- AlSb (aluminium antimonide) (No. 63), -1.5% uniaxial strain along [010]: DFT-PBE volume per atom 24.4 Å³/atom [lab value: unstrained AlSb (F-43m): volume = 28.86 Å³/atom (diffraction)]
- NiAg2Al5 (No. 25), +2.4% biaxial strain in the (001) plane: DFT-PBEsol lattice parameter a 3.060 Å, b-axis lattice constant 3.880 Å, unit-cell parameter c 10.53 Å, theoretical density 5.439 g/cm3, mean NN distance 2.547 Å, minimum first-shell distance around Ag 2.474 Å
- TaNbS5 (Amm2), at 6 GPa: optB88-vdW density of states N(E) averaged over approximately E_F ± 0.2 eV 0.589 states/eV per atom
- δ-MoN (P63mc), -3% uniaxial strain along [0001]: DFT-PBEsol volume per atom 9.7 Å³/atom [lab value: unstrained MoN (P63mc): volume = 10.01 Å³/atom (diffraction)]
- NiCdGa4Bi4 (No. 21): DFT-PBEsol volume per atom 23.9 Å³/atom
- hexagonal zinc monoselenide: PBE+D4 volume per atom 22.7 Å³/atom [lab value: volume = 22.39 Å³/atom (diffraction)]
- Sr2ZrNbO6 (P4/mmm): DFT-r2SCAN volume per atom 13.7 Å³/atom
- Ba2TiPbO6 (No. 123), at 7.5 GPa: DFT-PBE volume per atom 13.9 Å³/atom
- CuBiPCl (P3m1): DFT (LDA) (remark: doubtful: the cell is unstable against strain in DFT) isotropic shear modulus μ (Hill approximation) 16.92 GPa, Hill-averaged Young's modulus 46.13 GPa, elastic tensor component C11 97.45 GPa, elastic tensor component C12 45.86 GPa, elastic tensor component C13 37.29 GPa, elastic tensor component C33 75.83 GPa
- KRbCd2F6 (No. 225): DFT-PBE volume per atom 18.0 Å³/atom
- HfZrTi2Si4 (Pm), +3.6% biaxial strain in the (001) plane: SevenNet-0 (machine-learned potential) elastic strain energy 25.90 meV/atom, average in-plane normal stress (+ tensile, − compressive) 6.859 GPa
- NbTe4 (P4/mcc): DFT-PBE isotropic shear modulus μ (Hill approximation) 19.75 GPa, Hill-averaged Young's modulus 49.31 GPa, elastic tensor component C11 70.21 GPa, elastic tensor component C12 16.44 GPa, elastic tensor component C13 9.55 GPa, elastic tensor component C33 82.98 GPa
- TlPbBr3 (No. 221): DFT-PBEsol theoretical density 5.478 g/cm3, mean NN distance 3.153 Å, lattice parameter a 5.823 Å, average of the 12 shortest interatomic distances from the Tl site 4.117 Å
- Sn2Ge5Si (P3m1), +2.25% uniaxial strain along [0001]: GFN1-xTB (tight binding) elastic strain energy 4.087 meV/atom, uniaxial stress (tension positive) 2.151 GPa
- LaAgTa2O7 (No. 119), -3% uniaxial strain along [110]: PET-OMat-S (machine-learned potential) elastic strain energy 6.260 meV/atom, uniaxial stress (tension positive) -4.394 GPa
- FeGeSi (No. 65): DFT-PBEsol ΔH_f -0.27 eV atom⁻¹
- HfCrN2 (No. 187): PET-OMat-S (machine-learned potential) ΔH_f -0.85 eV atom⁻¹
- Sr3AsSb (No. 221), at 1 GPa: BLYP volume per atom 40.1 Å³/atom
- Cd3Cu3P4 (No. 111), at 6 GPa: DFT (LDA) volume per atom 17.1 Å³/atom
- PdNiSi2 (Pmc21), on the lattice of CoNiSi2: DFT-r2SCAN density of states N(E) averaged over approximately E_F ± 0.2 eV 0.242 states/eV per atom
- Pb2Si3C5 (C2): DFT-PBEsol volume per atom 13.1 Å³/atom
- ZrRu3C (No. 221), +3% shear strain between [001] and [110]: SCAN calculated E_gap 0.00 eV
- TlCl (Fm-3m), +1.5% uniaxial strain along [001]: PET-OMAD-S (machine-learned potential) volume per atom 32.0 Å³/atom [lab value: unstrained TlCl (Pm-3m): volume = 29.68 Å³/atom (diffraction)]
- YScTa2O8 (No. 3), +0.75% uniaxial strain along [100]: DFT (LDA) d_max from Y to its first coordination shell 2.324 Å, mean transverse strain ε_trans -0.601 %
- FeMn7C2 (P4/mmm): MACE-MPA-0 (machine-learned potential) elastic tensor component C44 72.74 GPa
- GeSc2Te4, sheet: MACE-MPA-0 (machine-learned potential) minimum optical phonon frequency ω_min at the Γ point (imaginary modes negative) 20.20 cm⁻¹
- 8H-zinc monosulfide (No. 186): DFT-r2SCAN lattice parameter a 3.809 Å, unit-cell parameter c 24.89 Å, theoretical density 4.139 g/cm3, mean NN distance 2.332 Å, minimum first-shell distance around Zn 2.332 Å, d_max from Zn to its first coordination shell 2.337 Å [lab value: a = 3.82, c = 24.96 Å (8H); ZnS (α, P63mc): density = 4.087 g/cm³]
- Sn3GeO8 (No. 47), -1% biaxial strain in the (001) plane: DFT (LDA) conduction-band effective mass 0.18 m0
- CsTiBr3 (No. 194), +1% biaxial strain in the (0001) plane: PW91 (remark: doubtful: the k-mesh, or the interpolation on it, may be too coarse) maximum local spin moment 1.243 μB
- TiWCu2 (No. 123): PET-OMat-S (machine-learned potential) bulk modulus B 168 GPa
- TaWMo2P4 (No. 187): DFT-r2SCAN calculated E_gap 0.00 eV
- MgCd2ZnSe4 (No. 38): DFT-PBEsol (remark: doubtful) direction-averaged optical dielectric constant 6.971, n_avg (long-wavelength limit, mean over directions) 2.640